hcp Cd (space group P63/mmc) | PBEsol | bulk modulus: 57 GPa [experiment: bulk modulus = 47.1 GPa]
Zn2SSe (space group #115) | PET-OMat-S (machine-learned potential) | bulk modulus: 62 GPa
BaSr2Zr3O9 (space group #123) | rigid-ion Morse (force field) | bulk modulus: 181 GPa
MoSSe (space group #164) | PBE+D3(BJ) | bulk modulus: 59 GPa
HfNbN2 (space group #123) | PBEsol | bulk modulus: 311 GPa
WZ gallium monoarsenide | PBE | bulk modulus: 62 GPa [experiment: GaAs (phase not stated): bulk modulus = 78.4 GPa (single crystal, 77.4 K, from single-crystal elastic constants)]
fcc titanium | PBE | bulk modulus: 108 GPa [experiment: Ti (P63/mmc): bulk modulus = 107.7 GPa (293 K)]
L12 MgAg3 | EAM (force field) | bulk modulus: 84 GPa
AlGa2N3 (space group #44) | PBEsol | bulk modulus: 193 GPa
α-PbO2-type tin(IV) oxide (space group #60) | PET-OMat-S (machine-learned potential) | bulk modulus: 167 GPa [experiment: bulk modulus = 199 GPa (powder, X-ray diffraction in a diamond anvil cell)]
Y2Sc3In2N7 (space group #160) | PET-OMat-S+D3(BJ) (machine-learned potential) | bulk modulus: 180 GPa
HfWNb2N4 (space group #10) | PET-OMat-S (machine-learned potential) | bulk modulus: 288 GPa
LuAl3C3 (space group #194), cell parameters taken from ScAl3C3 | PBEsol | bulk modulus: 202 GPa
löllingite-type ruthenium diarsenide | LDA | bulk modulus: 177 GPa
InGaNAs (space group #25) | PET-OMat-S (machine-learned potential) | bulk modulus: 79 GPa
Ga3As2P (space group I-4m2) | PBE | bulk modulus: 66 GPa
NiSnO3 (space group R3c) | rigid-ion Morse (force field) | bulk modulus: 187 GPa
Al5P2As2Sb (space group #119) | LDA | bulk modulus: 76 GPa
Ge3C (space group #115) | PET-MAD-S 1.6 (machine-learned potential) | bulk modulus: 103 GPa
vacancy-ordered double perovskite cesium chlorostannate | PBEsol+D3(BJ) | bulk modulus: 16 GPa
titanium orthosilicate (space group #65), cell parameters taken from GeSiO4 | PBEsol | bulk modulus: 334 GPa
TaCoCr (space group #156) | MACE-MPA-0 (machine-learned potential) | bulk modulus: 190 GPa
Mg3Co5O8 (space group #156) | rigid-ion Morse (force field) (remark: not the ground state) | bulk modulus: 117 GPa
GeSi3 (space group #166) | PBEsol | bulk modulus: 88 GPa
Co3PdSi4 (space group #146) | GFN1-xTB (tight binding) | bulk modulus: 163 GPa
spinel cadmium aluminum oxide | PBE | bulk modulus: 174 GPa
CdSnGe2O7 (space group C2) | MACE-MPA-0+D3(BJ) (machine-learned potential) | bulk modulus: 125 GPa
InAl2P3 (space group #44), cell parameters taken from InAl2As3 | PET-OMAD-S (machine-learned potential) | bulk modulus: 46 GPa
fcc palladium | PBEsol (remark: doubtful) | bulk modulus: 206 GPa [experiment: bulk modulus = 189 GPa (fcc)]
gamma′-Fe3PdN | PET-OMat-S (machine-learned potential) | bulk modulus: 167 GPa
K2IBr (space group P4/mmm) | r2SCAN | bulk modulus: 14 GPa
In3AlN4 (space group P3m1) | GFN1-xTB (tight binding) | bulk modulus: 80 GPa